{"compound": "Y2Co3Al9", "space_group": "Cmcm", "method": "DFT-r2SCAN", "cell volume per atom [Å^3/atom]": 15.5, "experiment": "volume = 15.83 Å³/atom (diffraction)"}
{"compound": "Nb3Ga2", "space_group": "P4/mbm", "method": "DFT-r2SCAN", "crystallographic density D_x [g cm⁻³]": 8.30, "energy relative to competing phases [meV atom⁻¹]": -34, "cohesive energy E_c [eV per atom]": 5.44, "total density of states (TDOS) at E_F [per eV per atom]": 0.37}